Compound; Space group; System; Theory; Remark; Result; experimental value
orthorhombic ordered Ta₀.₅Nb₀.₅P; Pmm2; Pmm2-type order, 38% pairs of dissimilar atoms; RPBE; -; density of states within about 0.4 eV of the Fermi energy 0.222 states/eV per atom; -
trigonal InGa₂PAs₂; P3m1; -; DFT-PBEsol; doubtful: so small a gap may close between the k-points; calculated bandgap energy 0.02 eV; -
argutite (germanium oxide); -; -; DFT-r2SCAN; -; conduction-band effective mass 0.26 m_0; -
spinel copper cobalt sulfide; -; -; DFT-r2SCAN; -; mean atomic volume 15.0 Å³ per atom; volume 15.14 Å³/atom (diffraction)
rhombohedral ordered Zr₀.₄Ti₀.₆N; R3̄m; +1% (0001) biaxial strain; DFT-PBE; -; "density of states within about 0.2 eV of the Fermi energy 0.410 states/eV per atom; elastic strain energy 2.799 meV/atom; average in-plane normal stress (+ tensile, − compressive) 4.380 GPa"; -
cubic tungstic oxide; -; -; MACE-MPA-0 (machine-learned potential); -; mean atomic volume 14.4 Å³ per atom; WO3 (P21/c): volume 13.22 Å³/atom (diffraction)
In3AlN2As2; C2; -; PET-OMAD-S (machine-learned potential); -; mean atomic volume 19.4 Å³ per atom; -
Mn3InC; Pm-3m; on the lattice of Ti3InC; DFT-PBEsol; -; "mean NN distance 2.274 Å; Mn-site bond length averaged over the 2 nearest neighbours 2.100 Å"; -